Within Boltzmann equation in r²SCAN, strontium tellurate (space group Pbcn) is found to have a fractional contribution of intermode tunnelling to κph at T = 300 K from the phonon Boltzmann equation in r2SCAN of 7.00 %, a r2SCAN Boltzmann-transport lattice thermal conductivity anisotropy (highest/lowest direction) at 300 K of 2.19, a smallest eigenvalue of the κL tensor at 300 K (r2SCAN-BTE) of 1.80 W/(m·K), a mean relative spectral width of the phonon modes at 300 K from Boltzmann transport theory at the r²SCAN level of 1.80 % and an average lattice thermal conductivity at 300 K (r2SCAN) of 3 W/(m·K).

Within Boltzmann equation in r²SCAN, Mg2InSbN4 (space group Pmn21) is found to have a fractional contribution of intermode tunnelling to κph at T = 300 K from the phonon Boltzmann equation in r2SCAN of 0.24 %, a r2SCAN Boltzmann-transport lattice thermal conductivity anisotropy (highest/lowest direction) at 300 K of 1.64, a smallest eigenvalue of the κL tensor at 300 K (r2SCAN-BTE) of 37.26 W/(m·K), a mean relative spectral width of the phonon modes at 300 K from Boltzmann transport theory at the r²SCAN level of 0.42 % and a direction-averaged lattice contribution to the thermal conductivity at 300 K from Boltzmann transport theory at the r2SCAN level of 48.83 W/(m·K).

Within Boltzmann equation in r²SCAN, MgZr2O5 (space group Cmcm) is found to have a fractional contribution of intermode tunnelling to κph at T = 300 K from the phonon Boltzmann equation in r2SCAN of 4.75 %, a r2SCAN Boltzmann-transport lattice thermal conductivity anisotropy (highest/lowest direction) at 300 K of 1.26, a smallest eigenvalue of the κL tensor at 300 K (r2SCAN-BTE) of 8.14 W/(m·K), a mean relative spectral width of the phonon modes at 300 K from Boltzmann transport theory at the r²SCAN level of 2.59 %, a direction-averaged lattice contribution to the thermal conductivity at 300 K from Boltzmann transport theory at the r2SCAN level of 9.47 W/(m·K) and an isotropically averaged lattice contribution to the thermal conductivity for a crystallite size of 20 nm at 300 K (DFT, r2SCAN) of 3.25 W/(m·K).

FeSi-type RuSi (space group P213) was studied in Boltzmann equation in r²SCAN, where its fractional contribution of intermode tunnelling to κph at T = 300 K from the phonon Boltzmann equation in r2SCAN equals 1.05 %, its r2SCAN Boltzmann-transport lattice thermal conductivity anisotropy (highest/lowest direction) at 300 K equals 1.00, its lowest directional κL at 300 K (r2SCAN) equals 16.02 W/(m·K), its mean relative spectral width of the phonon modes at 300 K from Boltzmann transport theory at the r²SCAN level equals 0.65 % and its direction-averaged lattice contribution to the thermal conductivity at 300 K from Boltzmann transport theory at the r2SCAN level equals 16.02 W/(m·K).

GaGeTe (space group R-3m) was studied in Boltzmann equation in r²SCAN+D4, where its fractional contribution of intermode tunnelling to κph at T = 300 K from the phonon Boltzmann equation in r2SCAN equals 0.29 %, its direction-averaged lattice contribution to the thermal conductivity at 300 K from Boltzmann transport theory at the r2SCAN level equals 14.28 W/(m·K), its mean relative phonon linewidth at 300 K (dispersion-corrected r2SCAN) equals 0.5 %, its minimum over directions of the lattice thermal conductivity (LTC) at 300 K using r²SCAN with a dispersion correction equals 1.699 W/(m·K) and its r2SCAN Boltzmann-transport lattice thermal conductivity anisotropy (highest/lowest direction) at 300 K equals 12.11.

β-lutetium pyrosilicate was studied in Boltzmann equation in r²SCAN, where its fractional contribution of intermode tunnelling to κph at T = 300 K from the phonon Boltzmann equation in r2SCAN equals 2.43 %, its r2SCAN Boltzmann-transport lattice thermal conductivity anisotropy (highest/lowest direction) at 300 K equals 1.59, its smallest eigenvalue of the κL tensor at 300 K (r2SCAN-BTE) equals 7.07 W/(m·K), its mean relative phonon linewidth at 300 K (r2SCAN) equals 1.6 % and its direction-averaged lattice contribution to the thermal conductivity at 300 K from Boltzmann transport theory at the r2SCAN level equals 9.22 W/(m·K). Measurements on it find a thermal conductivity of 8.7 W/(m K) (polycrystal, 295 K, steady-state thermoreflectance).

SrAs2P (space group C2/m) was studied in Boltzmann equation in r²SCAN, where its fractional contribution of intermode tunnelling to κph at T = 300 K from the phonon Boltzmann equation in r2SCAN equals 3.25 % and its mean relative spectral width of the phonon modes at 300 K from Boltzmann transport theory at the r²SCAN level equals 1.66 %.

scandium tellurate (space group P321) was studied in Boltzmann equation in r²SCAN, where its fractional contribution of intermode tunnelling to κph at T = 300 K from the phonon Boltzmann equation in r2SCAN equals 7.38 %, its r2SCAN Boltzmann-transport lattice thermal conductivity anisotropy (highest/lowest direction) at 300 K equals 1.14, its smallest eigenvalue of the κL tensor at 300 K (r2SCAN-BTE) equals 6.92 W/(m·K), its mean relative spectral width of the phonon modes at 300 K from Boltzmann transport theory at the r²SCAN level equals 1.31 % and its average lattice thermal conductivity at 300 K (r2SCAN) equals 7.24 W/(m·K).

GaAl3N4 (space group Pm) was studied in Boltzmann equation in r²SCAN, where its fractional contribution of intermode tunnelling to κph at T = 300 K from the phonon Boltzmann equation in r2SCAN equals 0.06 %, its r2SCAN Boltzmann-transport lattice thermal conductivity anisotropy (highest/lowest direction) at 300 K equals 1.42, its smallest eigenvalue of the κL tensor at 300 K (r2SCAN-BTE) equals 123.00 W/(m·K), its mean relative phonon linewidth at 300 K (r2SCAN) equals 0.2 % and its direction-averaged lattice contribution to the thermal conductivity at 300 K from Boltzmann transport theory at the r2SCAN level equals 142.87 W/(m·K).

InAlO3 (space group P63/mmc) was studied in Boltzmann equation in r²SCAN, where its fractional contribution of intermode tunnelling to κph at T = 300 K from the phonon Boltzmann equation in r2SCAN equals 1.00 %, its r2SCAN Boltzmann-transport lattice thermal conductivity anisotropy (highest/lowest direction) at 300 K equals 1.15, its lowest directional κL at 300 K (r2SCAN) equals 26.3 W/(m·K), its mean relative spectral width of the phonon modes at 300 K from Boltzmann transport theory at the r²SCAN level equals 1.00 % and its direction-averaged lattice contribution to the thermal conductivity at 300 K from Boltzmann transport theory at the r2SCAN level equals 28.91 W/(m·K).

BaCdSbF (space group P4/nmm) was studied in Boltzmann equation in r²SCAN, where its fractional contribution of intermode tunnelling to κph at T = 300 K from the phonon Boltzmann equation in r2SCAN equals 4.58 %, its r2SCAN Boltzmann-transport lattice thermal conductivity anisotropy (highest/lowest direction) at 300 K equals 1.62, its smallest eigenvalue of the κL tensor at 300 K (r2SCAN-BTE) equals 1.52 W/(m·K), its mean relative spectral width of the phonon modes at 300 K from Boltzmann transport theory at the r²SCAN level equals 3.32 % and its average lattice thermal conductivity at 300 K (r2SCAN) equals 2.1 W/(m·K).

Within Boltzmann equation in r²SCAN, CuPN2 (space group I-42d) is found to have a fractional contribution of intermode tunnelling to κph at T = 300 K from the phonon Boltzmann equation in r2SCAN of 2.23 %, a r2SCAN Boltzmann-transport lattice thermal conductivity anisotropy (highest/lowest direction) at 300 K of 1.29, a smallest eigenvalue of the κL tensor at 300 K (r2SCAN-BTE) of 13.16 W/(m·K), a mean relative spectral width of the phonon modes at 300 K from Boltzmann transport theory at the r²SCAN level of 2.36 % and an average lattice thermal conductivity at 300 K (r2SCAN) of 14.4 W/(m·K).

Cd2ZnTe3 (space group Cc) was studied in Boltzmann equation in r²SCAN+rVV10, where its fractional contribution of intermode tunnelling to κph at T = 300 K from the phonon Boltzmann equation in r2SCAN equals 3.06 %, its r2SCAN Boltzmann-transport lattice thermal conductivity anisotropy (highest/lowest direction) at 300 K equals 1.11, its smallest eigenvalue of the κL tensor at 300 K (r2SCAN-BTE) equals 3.81 W/(m·K), its mean relative spectral width of the phonon modes at 300 K from Boltzmann transport theory at the r²SCAN level equals 1.87 % and its direction-averaged lattice contribution to the thermal conductivity at 300 K from Boltzmann transport theory at the r2SCAN level equals 4.04 W/(m·K).

Within Boltzmann equation in r²SCAN+rVV10, zinc-blende ZnTe is found to have a fractional contribution of intermode tunnelling to κph at T = 300 K from the phonon Boltzmann equation in r2SCAN of 0.72 %, a r2SCAN Boltzmann-transport lattice thermal conductivity anisotropy (highest/lowest direction) at 300 K of 1.00, a smallest eigenvalue of the κL tensor at 300 K (r2SCAN-BTE) of 20.38 W/(m·K), a mean relative spectral width of the phonon modes at 300 K from Boltzmann transport theory at the r²SCAN level of 1.07 % and an average κ_lat (r2SCAN+vdW, 300 K) of 20.4 W/(m·K). When it is measured, the thermal conductivity is 0.18 W/(cm K), or 18 W/(m K) (cubic, 300 K).

MgBe2Te3 (space group Cc) was studied in Boltzmann equation in r²SCAN+rVV10, where its fractional contribution of intermode tunnelling to κph at T = 300 K from the phonon Boltzmann equation in r2SCAN equals 0.73 %, its r2SCAN Boltzmann-transport lattice thermal conductivity anisotropy (highest/lowest direction) at 300 K equals 1.09, its smallest eigenvalue of the κL tensor at 300 K (r2SCAN-BTE) equals 14.66 W/(m·K), its mean relative spectral width of the phonon modes at 300 K from Boltzmann transport theory at the r²SCAN level equals 0.53 %, its direction-averaged lattice contribution to the thermal conductivity at 300 K from Boltzmann transport theory at the r2SCAN level equals 15.43 W/(m·K) and its average κ_lat (r2SCAN+vdW, 300 K, grain size 20 nm) equals 3.04 W/(m·K).

Within Boltzmann equation in r²SCAN, CuGa2AsTe2 (space group I-4m2) is found to have a fractional contribution of intermode tunnelling to κph at T = 300 K from the phonon Boltzmann equation in r2SCAN of 0.00 %, a r2SCAN Boltzmann-transport lattice thermal conductivity anisotropy (highest/lowest direction) at 300 K of 1.68, a smallest eigenvalue of the κL tensor at 300 K (r2SCAN-BTE) of 9.11 W/(m·K), a mean relative spectral width of the phonon modes at 300 K from Boltzmann transport theory at the r²SCAN level of 0.70 % and an average lattice thermal conductivity at 300 K (r2SCAN) of 13.2 W/(m·K).

Ba2Sc2O5 (space group Pbam) was studied in Boltzmann equation in r²SCAN, where its fractional contribution of intermode tunnelling to κph at T = 300 K from the phonon Boltzmann equation in r2SCAN equals 10.80 %, its r2SCAN Boltzmann-transport lattice thermal conductivity anisotropy (highest/lowest direction) at 300 K equals 1.24, its smallest eigenvalue of the κL tensor at 300 K (r2SCAN-BTE) equals 3.85 W/(m·K), its mean relative spectral width of the phonon modes at 300 K from Boltzmann transport theory at the r²SCAN level equals 2.46 % and its average lattice thermal conductivity at 300 K (r2SCAN) equals 4.19 W/(m·K).

Within Boltzmann equation in r²SCAN+rVV10, CaZn2P2 (space group P-3m1) is found to have a fractional contribution of intermode tunnelling to κph at T = 300 K from the phonon Boltzmann equation in r2SCAN of 1.66 %, a r2SCAN Boltzmann-transport lattice thermal conductivity anisotropy (highest/lowest direction) at 300 K of 1.51, a smallest eigenvalue of the κL tensor at 300 K (r2SCAN-BTE) of 5.30 W/(m·K), a mean relative spectral width of the phonon modes at 300 K from Boltzmann transport theory at the r²SCAN level of 2.19 % and a direction-averaged lattice contribution to the thermal conductivity at 300 K from Boltzmann transport theory at the r2SCAN level of 7.09 W/(m·K). When CaZn2P2 (P-3m1) is measured, the thermal conductivity is 3.3 W/(m K) (295 K, experimental lattice thermal conductivity).

zinc-blende ZnPo was studied in Boltzmann equation in r²SCAN+rVV10, where its fractional contribution of intermode tunnelling to κph at T = 300 K from the phonon Boltzmann equation in r2SCAN equals 0.88 %, its r2SCAN Boltzmann-transport lattice thermal conductivity anisotropy (highest/lowest direction) at 300 K equals 1.00, its smallest eigenvalue of the κL tensor at 300 K (r2SCAN-BTE) equals 10.98 W/(m·K), its mean relative spectral width of the phonon modes at 300 K from Boltzmann transport theory at the r²SCAN level equals 0.97 % and its direction-averaged lattice contribution to the thermal conductivity at 300 K from Boltzmann transport theory at the r2SCAN level equals 10.98 W/(m·K).

M-type lutetium tantalate was studied in Boltzmann equation in r²SCAN, where its fractional contribution of intermode tunnelling to κph at T = 300 K from the phonon Boltzmann equation in r2SCAN equals 6.81 %, its lattice thermal conductivity anisotropy κ_max/κ_min at 300 K (r2SCAN) equals 1.6, its lowest directional κL at 300 K (r2SCAN) equals 4.25 W/(m·K), its mean relative phonon linewidth at 300 K (r2SCAN) equals 2.3 % and its direction-averaged lattice contribution to the thermal conductivity at 300 K from Boltzmann transport theory at the r2SCAN level equals 5.76 W/(m·K).

Within Boltzmann equation in r²SCAN, CaMn2P2 (space group P-3m1) is found to have a fractional contribution of intermode tunnelling to κph at T = 300 K from the phonon Boltzmann equation in r2SCAN of 0.95 % and a mean relative spectral width of the phonon modes at 300 K from Boltzmann transport theory at the r²SCAN level of 1.25 %.

Within Boltzmann equation in r²SCAN, CuGa3As2Te2 (space group P-4m2) is found to have a fractional contribution of intermode tunnelling to κph at T = 300 K from the phonon Boltzmann equation in r2SCAN of 0.42 %, a r2SCAN Boltzmann-transport lattice thermal conductivity anisotropy (highest/lowest direction) at 300 K of 1.63, a smallest eigenvalue of the κL tensor at 300 K (r2SCAN-BTE) of 9.34 W/(m·K), a mean relative spectral width of the phonon modes at 300 K from Boltzmann transport theory at the r²SCAN level of 0.69 % and a direction-averaged lattice contribution to the thermal conductivity at 300 K from Boltzmann transport theory at the r2SCAN level of 13.26 W/(m·K).

Within Boltzmann equation in r²SCAN, CaBeO2 (space group P3121) is found to have a fractional contribution of intermode tunnelling to κph at T = 300 K from the phonon Boltzmann equation in r2SCAN of 5.07 %, a r2SCAN Boltzmann-transport lattice thermal conductivity anisotropy (highest/lowest direction) at 300 K of 1.21, a smallest eigenvalue of the κL tensor at 300 K (r2SCAN-BTE) of 8.75 W/(m·K), a mean relative spectral width of the phonon modes at 300 K from Boltzmann transport theory at the r²SCAN level of 1.65 %, a direction-averaged lattice contribution to the thermal conductivity at 300 K from Boltzmann transport theory at the r2SCAN level of 9.36 W/(m·K) and an isotropically averaged lattice contribution to the thermal conductivity for a crystallite size of 20 nm at 300 K (DFT, r2SCAN) of 3.6 W/(m·K).

CuGaTeS (space group Cc) was studied in Boltzmann equation in r²SCAN, where its fractional contribution of intermode tunnelling to κph at T = 300 K from the phonon Boltzmann equation in r2SCAN equals 0.96 %, its r2SCAN Boltzmann-transport lattice thermal conductivity anisotropy (highest/lowest direction) at 300 K equals 1.27, its smallest eigenvalue of the κL tensor at 300 K (r2SCAN-BTE) equals 7.06 W/(m·K), its mean relative spectral width of the phonon modes at 300 K from Boltzmann transport theory at the r²SCAN level equals 1.85 % and its average lattice thermal conductivity at 300 K (r2SCAN) equals 8 W/(m·K).